First-principles data

LAK run on antifluorite Na2O, uniaxial [001] strain of -3% finished: volume = 13 Å^3/atom; vs experimental value: unstrained Na2O (Fm-3m): volume 14.25 Å³/atom (diffraction)
GFN1-xTB (tight binding) run on BN (Fmm2), under an applied pressure of 1 GPa finished: volume = 9 Å^3/atom; vs experimental value: BN (F-43m) at ambient pressure: volume 5.91 Å³/atom (diffraction)
PBEsol run on TiCoBi (F-43m) finished: volume = 18 Å^3/atom
PBEsol run on PdAgSn2 (P-3m1) finished: volume = 21 Å^3/atom
PET-OMat-S (machine-learned potential) run on w-AlN, (0001) biaxial strain, ε = -2% finished: volume = 10 Å^3/atom; vs experimental value: unstrained AlN (P63mc): volume 10.43 Å³/atom (diffraction)
LDA run on CoTe (P63/mmc) finished: volume = 16 Å^3/atom
PET-OMat-S (machine-learned potential) run on CN3Zr4 (Pm-3m) finished: volume = 12 Å^3/atom
LDA run on zinc-blende AsGa (F-43m), under an applied pressure of 4 GPa finished: volume = 21 Å^3/atom; vs experimental value: AsGa (F-43m) at ambient pressure: volume 22.59 Å³/atom (diffraction)
CHGNet 0.3.0 (machine-learned potential) run on ordered Ga0.5Al0.5N (P4/nmm) (remark: doubtful: it relaxed to a cell whose proportions differ from the given one's by over 8%) finished: volume = 9 Å^3/atom
PET-OMat-S (machine-learned potential) run on ordered Sc0.5Ga0.5N (R-3m) finished: volume = 11 Å^3/atom
PBEsol run on alpha-W finished: volume = 16 Å^3/atom; vs experimental value: volume 15.85 Å³/atom (298 K, diffraction)
vdW-DF run on 4H-Ag (P63/mmc) finished: volume = 19 Å^3/atom; vs experimental value: volume 18.04 Å³/atom (diffraction)
PBEsol run on Be7Hf (P-6m2) finished: volume = 11 Å^3/atom
PBEsol run on ordered Mg0.5Zn0.5Te (P3m1) finished: volume = 31 Å^3/atom
PET-OMat-S (machine-learned potential) run on Bi2ClO4Y (P4/mmm) finished: volume = 17 Å^3/atom; vs experimental value: volume 16.46 Å³/atom (diffraction)
PET-OMat-S (machine-learned potential) run on rock-salt SrTe (Fm-3m) finished: volume = 38 Å^3/atom
WC run on high-pressure rhombohedral ClKO3 finished: volume = 16 Å^3/atom; vs experimental value: ClKO3 (P21/m): volume 17.05 Å³/atom (diffraction)
PET-OMAD-S+D3(BJ) (machine-learned potential) run on Al2PSb (P-4m2) finished: volume = 24 Å^3/atom
PET-OMAD-S (machine-learned potential) run on lonsdaleite-type Sn finished: volume = 35 Å^3/atom; vs experimental value: Sn (I41/amd): volume 27.06 Å³/atom (298 K, diffraction)
PET-OMAD-S (machine-learned potential) run on antiperovskite IK3O, under an applied pressure of 4 GPa finished: volume = 25 Å^3/atom; vs experimental value: IK3O (Pm-3m) at ambient pressure: volume 29.49 Å³/atom (diffraction)
revPBE+D3(BJ) run on lime (CaO) finished: volume = 14 Å^3/atom; vs experimental value: volume 13.94 Å³/atom (298 K, diffraction)
PBEsol+D3 run on half-Heusler LiCdAs (F-43m) finished: volume = 20 Å^3/atom
PBE+D3 run on CuAu-ordered Ga2PAs (P-4m2) (remark: doubtful) finished: volume = 22 Å^3/atom
RPBE run on AuGa2 (Fm-3m) finished: volume = 21 Å^3/atom; vs experimental value: volume 18.57 Å³/atom (diffraction)